formula & symmetry & system & theory & remark & volume [Å³/atom] & expt. \\
\hline
CsKCa2Sb2 & P4mm & - & PET-OMAD-S+D3(BJ) (machine-learned potential) & - & 37.4 & - \\
TiMo2Pt & Ama2 & - & PET-MAD-S 1.6 (machine-learned potential) & - & 15.5 & - \\
tetragonal Mg$_{5}$PdIn & P4/mmm, tetragonal & - & PBEsol+SOC & - & 20.9 & - \\
tetragonal ordered MgSe$_{0.4}$Te$_{0.6}$ & I$\bar{4}$m2, tetragonal & - & SevenNet-0 (machine-learned potential) & - & 31.3 & - \\
rhombohedral Sb$_{2}$S$_{2}$Se & R3m, rhombohedral & - & rev-vdW-DF2 & - & 25.2 & - \\
tetragonal Pd$_{3}$Au & I4/mmm, tetragonal & - & OFR2 & - & 15.2 & - \\
monoclinic barium sulphite & P2$_{1}$/m, monoclinic & - & DFT (PBEsol) & - & 15.9 & - \\
orthorhombic Lu$_{2}$Sc$_{2}$S$_{3}$O$_{4}$ & Amm2, orthorhombic & - & MACE-MPA-0+D3(BJ) (machine-learned potential) & - & 14.8 & - \\
cubic Be$_{4}$Se$_{3}$O & P$\bar{4}$3m, cubic & +1% uniaxial strain along [110] & N12 & - & 13.6 & - \\
tetragonal AuAg$_{4}$ & I4/m, tetragonal & at 5 GPa & hybrid DFT (HSE06) & - & 16.9 & - \\
orthorhombic Cr$_{4}$N & Cmmm, orthorhombic & at 5 GPa & SCAN & - & 10.1 & - \\
rhombohedral ordered AlP$_{0.6}$Sb$_{0.4}$ & R3m, rhombohedral & - & DFT (PBEsol) & - & 23.7 & - \\
tetragonal NaAgAl$_{2}$S$_{4}$ & I$\bar{4}$, tetragonal & +1% biaxial strain in the (001) plane & N12 & - & 21.4 & - \\
monoclinic GaSeI & C2/m, monoclinic & - & PET-OMat-S+D3(BJ) (machine-learned potential) & - & 31.0 & - \\
NiAs-type barium monoxide & P6$_{3}$/mmc, hexagonal & -1.2% uniaxial strain along [1-100] & SCAN & - & 20.3 & - \\
hexagonal dipotassium diselenide & P6$_{3}$/mmc, hexagonal & - & PET-OMat-S (machine-learned potential) & - & 35.3 & - \\
La2InSn3Al4 & Amm2 & - & hybrid DFT (HSE06) & - & 24.8 & - \\
ordered Rb0.5K1.5NaAs & P3m1 & -3% [11-20] uniaxial strain & DFT (PBEsol) & - & 32.2 & - \\
BeAg2SnTe3Se & P1 & - & DFT (r2SCAN) & - & 28.8 & - \\
trigonal MgMn$_{2}$P$_{2}$ & P$\bar{3}$m1, trigonal & - & DFT (r2SCAN) & doubtful & 15.8 & - \\
HfZr2O6 & Cm & - & r²SCAN+D3(BJ) & - & 13.5 & - \\
orthorhombic tricopper germanide & - & +1.5% biaxial strain in the (001) plane & hybrid DFT (HSE06) & - & 12.9 & - \\
AlRhH6 & R-3m & - & DFT (PBEsol) & - & 6.6 & - \\
tetragonal BSi$_{2}$As & I$\bar{4}$2d, tetragonal & -0.5% biaxial strain in the (100) plane & DFT (LDA) & - & 15.7 & - \\
BaSrICl3 & R3m & - & DFT (r2SCAN) & - & 35.5 & - \\
tetragonal ordered Cd$_{0.5}$Zn$_{0.5}$O & I$\bar{4}$2d, tetragonal & - & DFT (PBEsol) & - & 13.7 & - \\
wurtzite aluminium phosphide & P6$_{3}$mc, hexagonal & at 0.5 GPa & DFT (PBEsol) & - & 20.3 & - \\
orthorhombic carbon dioxide & Pnma, orthorhombic & at 1 GPa & r²SCAN+D3(BJ) & - & 12.9 & CO2 (Pa-3) at ambient pressure: volume = 14.82 Å³/atom (150 K, diffraction) \\
AgSc2AsSe2 & I-4m2 & +2% uniaxial strain along [100] & vdW-DF3-opt2 & - & 27.5 & - \\
tetragonal SrCa$_{2}$Cd & P4mm, tetragonal & - & DFT (r2SCAN) & - & 38.3 & - \\
trigonal SrZnSbH & P3m1, trigonal & - & MACE-MPA-0 (machine-learned potential) & - & 21.3 & - \\
tetragonal HfTiMnPd & P4mm, tetragonal & - & MACE-MPA-0 (machine-learned potential) & - & 15.7 & - \\